DFT results

Crystal  Symmetry  Case  Theory  Remark  Result  measured
HfZr  P-6m2  +1% biaxial strain in the (0001) plane  DFT-r2SCAN  -  density of electronic states g(E) within roughly 0.2 eV on either side of the Fermi level 0.746 states/eV per atom; avg. Fermi velocity vF 3.838 10⁵ m/s; energy difference ΔE with respect to the unstrained lattice 2.729 meV/atom; average in-plane normal stress (+ tensile, − compressive) 1.957 GPa  -
PtSn4  Ccce  uniaxially strained by -1.5% along [001]  DFT-r2SCAN  -  density of electronic states g(E) within roughly 0.2 eV on either side of the Fermi level 0.314 states/eV per atom  -
graphite (carbon)  P6_3/mmc  +2% equibiaxial strain in (0001)  DFT (LDA)  without LO-TO splitting  top zone-centre optical mode 1445 cm⁻¹  unstrained C (graphite, P63/mmc): highest zone-centre phonon 1588 cm⁻¹ (E2u intralayer mode, IR active, infrared reflectance)
nickel  Fm-3m  -  DFT-PBE  -  net spin moment 0.61 μB per atom  saturation moment per atom 0.6 μB (fcc)
GeSiN2O  Cc  at a pressure of 4 GPa  DFT-PBE  -  cell volume per atom 12.7 Å3/atom  -
rutile-type calcium chloride  -  -  DFT-r2SCAN  -  melting temperature 957.1 K  melting point 1045 K (quoted from Patnaik)
PbZnO2  P2_1/m  -  rVV10  doubtful  average electron effective mass 0.44 m₀  -
ordered Hf0.5Ti0.5Si  Pmmm  -  DFT-r2SCAN  -  cell volume per atom 15.9 Å3/atom  -
gray arsenic  R-3m  uniaxially strained by -1.2% along [1-100]  PBE+D3(BJ)  -  mean lateral strain ε_lat 0.393 %  -
ZnCrAlO4  Imma  -  PBE+U  -  maximum local spin moment 2.940 μB  -
Hg4Sn2S5Te  P3m1  at 1 GPa  DFT-PBE  -  cell volume per atom 23.3 Å3/atom  -
WS2  P63/mmc  -3% biaxial strain in the (0001) plane, other dimensions held  DFT (LDA)  -  energy difference ΔE with respect to the unstrained lattice 33.68 meV/atom; average in-plane normal stress (+ tensile, − compressive) -10.96 GPa  -
Ti3CrMo2N6  P-6  -  DFT-r2SCAN  -  net spin moment 0.08 μB per atom  -
Ni6GaSn  P-6m2  +3.6% biaxial (0001) strain at constant perpendicular cell length  DFT-r2SCAN  doubtful  density of electronic states g(E) within roughly 0.2 eV on either side of the Fermi level 0.821 states/eV per atom  -
ordered Tl2Ge0.5Sn0.5F6  P-3m1  -  MACE-MPA-0 (machine-learned potential)  without LO-TO splitting  top zone-centre optical mode 540 cm⁻¹  -
CuCo2AlO4  C2/m  +2% biaxial strain in the (001) plane  DFT-PBE  -  distance from Al to its farthest first-shell neighbor 1.900 Å; strain along the (001) plane normal -1.843 %  -